formula  space group  system  functional  result  experiment
B2 RuGa  -  -  DFT (PBEsol)  near-Fermi-level density of states (DOS, window half-width ≈ 0.2 eV) 0.888 states/eV per atom; ⟨v_F⟩ 4.823 10⁵ m/s; direction-averaged Drude plasma frequency 7.540 eV; direction-averaged ρλ 5.708 10⁻¹⁶ Ω m²  -
LaAl4  I4/mmm  on the lattice of SrAl4  DFT (PBE)  near-Fermi-level density of states (DOS, window half-width ≈ 0.2 eV) 0.529 states/eV per atom  -
rock-salt titanium(III) nitride  Fm-3m, cubic  -  DFT (r2SCAN)  near-Fermi-level density of states (DOS, window half-width ≈ 0.2 eV) 0.406 states/eV per atom; ⟨v_F⟩ 7.320 10⁵ m/s; direction-averaged Drude plasma frequency 7.863 eV; direction-averaged ρλ 6.007 10⁻¹⁶ Ω m²  plasma energy = 7 eV
AlB2-type tantalum diboride  -  -  DFT (PBEsol)  near-Fermi-level density of states (DOS, window half-width ≈ 0.2 eV) 0.322 states/eV per atom; ⟨v_F⟩ 8.893 10⁵ m/s; direction-averaged Drude plasma frequency 9.227 eV; ω_p (basal plane) 9.114 eV; c-axis Drude plasma frequency 9.450 eV; direction-averaged ρλ 5.703 10⁻¹⁶ Ω m²  -
PdPtSn2  P-3m1  -  DFT (PBEsol)  near-Fermi-level density of states (DOS, window half-width ≈ 0.2 eV) 0.405 states/eV per atom; ⟨v_F⟩ 8.981 10⁵ m/s; Voigt–Reuss–Hill shear modulus 39.78 GPa; Young's modulus (Voigt–Reuss–Hill average) 108.5 GPa; elastic tensor component C11 164.2 GPa; elastic tensor component C12 125.6 GPa  -
sodium titanium disulfide  R-3m, rhombohedral  -  DFT-LDA  near-Fermi-level density of states (DOS, window half-width ≈ 0.2 eV) 0.602 states/eV per atom; ⟨v_F⟩ 3.184 10⁵ m/s  -
B1 tantalum(IV) carbide  -  at a pressure of 6 GPa  revTPSS  near-Fermi-level density of states (DOS, window half-width ≈ 0.2 eV) 0.301 states/eV per atom; ⟨v_F⟩ 9.985 10⁵ m/s  -
L12 ScPd3  -  -  LDA (VWN)  near-Fermi-level density of states (DOS, window half-width ≈ 0.2 eV) 0.657 states/eV per atom; ⟨v_F⟩ 3.705 10⁵ m/s  -
body-centered cubic vanadium metal  -  under biaxial strain of +1.5% in the (110) plane, other dimensions fixed  DFT (r2SCAN)  near-Fermi-level density of states (DOS, window half-width ≈ 0.2 eV) 1.714 states/eV per atom; ⟨v_F⟩ 3.998 10⁵ m/s; direction-averaged Drude plasma frequency 7.946 eV; direction-averaged ρλ 3.637 10⁻¹⁶ Ω m²; strain energy 7.549 meV per atom; average in-plane normal stress (+ tensile, − compressive) 5.592 GPa  unstrained V (Im-3m): plasma energy = 4.92 eV (from infrared Drude fit, optical)
ruthenium monoaluminide  Pm-3m, cubic  at the lattice parameters of RuSi  optB88-vdW  near-Fermi-level density of states (DOS, window half-width ≈ 0.2 eV) 0.752 states/eV per atom; ⟨v_F⟩ 5.800 10⁵ m/s  -
bcc elemental tantalum  -  biaxial ε_∥ = +3%, (001) plane  DFT (PBEsol)  near-Fermi-level density of states (DOS, window half-width ≈ 0.2 eV) 1.394 states/eV per atom; ⟨v_F⟩ 5.586 10⁵ m/s; direction-averaged Drude plasma frequency 8.732 eV; ω_p (basal plane) 8.431 eV; c-axis Drude plasma frequency 9.303 eV; direction-averaged ρλ 4.268 10⁻¹⁶ Ω m²  unstrained Ta (Im-3m): plasma energy = 6.2 eV, plasma energy = 7.2 eV (295 K, Drude fit)
NiAgAl  I4mm, tetragonal  -  PW91  near-Fermi-level density of states (DOS, window half-width ≈ 0.2 eV) 0.396 states/eV per atom; ⟨v_F⟩ 7.214 10⁵ m/s  -
MgAgBi  F-43m, cubic  at the lattice parameters of MgAgSb  DFT-LDA  near-Fermi-level density of states (DOS, window half-width ≈ 0.2 eV) 0.184 states/eV per atom; ⟨v_F⟩ 8.700 10⁵ m/s  -
Heusler ScNi2Al  -  -  DFT (PBEsol)  near-Fermi-level density of states (DOS, window half-width ≈ 0.2 eV) 0.576 states/eV per atom; ⟨v_F⟩ 4.950 10⁵ m/s; Voigt–Reuss–Hill shear modulus 63.51 GPa; Young's modulus (Voigt–Reuss–Hill average) 166.1 GPa; elastic tensor component C11 205.4 GPa; elastic tensor component C12 113.5 GPa  -
Mo2RuCu  P4mm, tetragonal  at the lattice parameters of Ti2RuCu  DFT (PBE)  near-Fermi-level density of states (DOS, window half-width ≈ 0.2 eV) 1.077 states/eV per atom; ⟨v_F⟩ 2.436 10⁵ m/s  -
Ga2CS  P6_3/mmc, hexagonal  -  DFT (r2SCAN)  near-Fermi-level density of states (DOS, window half-width ≈ 0.2 eV) 0.110 states/eV per atom; elastic tensor component C11 253.0 GPa; elastic tensor component C12 110.8 GPa; elastic tensor component C13 49.64 GPa; elastic tensor component C33 310.7 GPa; elastic tensor component C44 -10.64 GPa  -